{"compound": "trigonal ZrHfS3Te", "space_group": "P3m1, trigonal", "method": "HSE06+D3(BJ)", "calculated E_g [eV]": 0.00}
{"compound": "rhombohedral Ga6InP7", "space_group": "R3m, rhombohedral", "method": "revPBE0+SOC", "calculated E_g [eV]": 2.67}
{"compound": "sphalerite (zinc(II) sulfide)", "system": "(110) biaxial strain, ε = +0.8%", "measured": "unstrained ZnS (zincblende, F-43m): band gap 3.7 eV (300 K)", "method": "hybrid DFT (HSE06)", "calculated E_g [eV]": 3.22}
{"compound": "trigonal SnNbS2Se2", "space_group": "P-3m1, trigonal", "system": "+2.4% equibiaxial strain in (0001), other strain components zero", "method": "DFT (LDA)", "calculated E_g [eV]": 0.00}
{"compound": "orthorhombic V2WNbSi4", "space_group": "Pmm2, orthorhombic", "method": "hybrid DFT (HSE06)", "calculated E_g [eV]": 0.00}
{"compound": "monoclinic Pt2RbKCs2C4", "space_group": "Cm, monoclinic", "system": "(010) biaxial strain, ε = -1%", "method": "hybrid DFT (HSE06)", "calculated E_g [eV]": 1.81}
{"compound": "trigonal InVSbF6", "space_group": "P3, trigonal", "system": "+2% equibiaxial strain in (0001), other strain components zero", "method": "LDA+U", "calculated E_g [eV]": 1.81}
{"compound": "orthorhombic MoTaSi", "space_group": "Fmmm, orthorhombic", "method": "PBEsol+DMFT", "calculated E_g [eV]": 0.00}
{"compound": "orthorhombic CuLu2O4", "space_group": "Cmce, orthorhombic", "method": "LDA+SOC", "calculated E_g [eV]": 0.00}
{"compound": "CaAlLaAg", "space_group": "P4mm", "method": "DFT (r2SCAN)", "calculated E_g [eV]": 0.00}
{"compound": "cubic SnO (stannous oxide)", "space_group": "P2_13, cubic", "measured": "SnO (P4/nmm): band gap 0.7 eV (indirect, optical absorption)", "method": "hybrid DFT (HSE06)", "calculated E_g [eV]": 2.91}
{"compound": "orthorhombic CuSrO2", "system": "[010]–[001] shear strain: +3.6%", "measured": "unstrained CuSrO2 (Cmcm): band gap 1.42 eV (single crystal, 300 K, polarized absorption)", "method": "HSE12s", "calculated E_g [eV]": 0.00}
{"compound": "tetragonal GaBN2", "space_group": "P-4m2, tetragonal", "method": "B3LYP", "calculated E_g [eV]": 5.03}
{"compound": "orthorhombic GaLiSTe", "space_group": "I2_12_12_1, orthorhombic", "method": "r2SCAN+D3(BJ)-ATM", "calculated E_g [eV]": 2.62}
{"compound": "MgZn4Te5", "space_group": "I-4", "method": "DFT (r2SCAN)", "calculated E_g [eV]": 2.02}
{"compound": "cubic C (carbon)", "space_group": "Fd-3m, cubic", "system": "uniaxial strain ∥ [111]: -2.4%", "measured": "unstrained C (diamond, Fd-3m): band gap 5.3 eV (298 K)", "method": "rMGGAC", "calculated E_g [eV]": 4.51}
{"compound": "tetragonal Nb3Au2", "space_group": "I4/mmm, tetragonal", "system": "at p = 3 GPa", "method": "HSEsol", "calculated E_g [eV]": 0.00}
{"compound": "trigonal W3Zr2TaC3", "space_group": "P3m1, trigonal", "method": "MGGAC", "calculated E_g [eV]": 0.00}
{"compound": "monoclinic B3PAsSb", "space_group": "Cm, monoclinic", "method": "DFT (LDA)", "calculated E_g [eV]": 0.66}
{"compound": "tetragonal platinum monosulfide", "measured": "optical gap 0.8 eV (298 K)", "method": "hybrid DFT (HSE06)", "calculated E_g [eV]": 1.64}
{"compound": "cubic GaAlCaSr", "space_group": "F-43m, cubic", "method": "HSEsol", "calculated E_g [eV]": 0.00}
{"compound": "NaPbIrH6", "space_group": "P3m1", "method": "hybrid DFT (HSE06)", "calculated E_g [eV]": 2.95}
{"compound": "tetragonal Pt2TiYCa", "space_group": "I-4m2, tetragonal", "method": "DFT-PBEsol", "calculated E_g [eV]": 0.00}
{"compound": "tetragonal Ni2LaSi2", "space_group": "I4/mmm, tetragonal", "method": "OFR2", "calculated E_g [eV]": 0.00}
{"compound": "wurtzite GaAs", "space_group": "P63mc", "system": "-3% biaxial strain in the (11-20) plane", "measured": "unstrained GaAs (F-43m): band gap 1.42 eV (300 K, bulk)", "method": "DFT (LDA)", "calculated E_g [eV]": 0.32}
{"compound": "monoclinic ZnHgCd2Se4", "space_group": "Cm, monoclinic", "system": "+1.6% equibiaxial strain in (001), other strain components zero", "method": "DFT-PBEsol", "remark": "doubtful: the gap is so narrow that the bands may be crossed or inverted", "calculated E_g [eV]": 0.07}
{"compound": "cubic PdK2H6", "space_group": "Fm-3m, cubic", "method": "sX-LDA", "calculated E_g [eV]": 3.63}
{"compound": "monoclinic Al3InP2Sb2", "space_group": "C2, monoclinic", "method": "revPBE0", "calculated E_g [eV]": 2.49}
{"compound": "cubic NbZrBa2O6", "space_group": "Fm-3m, cubic", "system": "at p = 4 GPa", "method": "PBEsol+DMFT", "calculated E_g [eV]": 0.00}
{"compound": "chalcopyrite copper gallium telluride", "system": "uniaxial strain ∥ [001]: +0.75%", "measured": "unstrained CuGaTe2 (chalcopyrite, I-42d): band gap 1.23 eV", "method": "hybrid DFT (HSE06)", "calculated E_g [eV]": 1.32}
{"compound": "monoclinic Nb2Ti2N3", "space_group": "C2/m, monoclinic", "method": "DFT-PBEsol", "calculated E_g [eV]": 0.00}
{"compound": "monoclinic TiLa2MgO6", "space_group": "C2/m, monoclinic", "system": "uniaxial strain ∥ [001]: +2.4%", "method": "HISS", "calculated E_g [eV]": 5.64}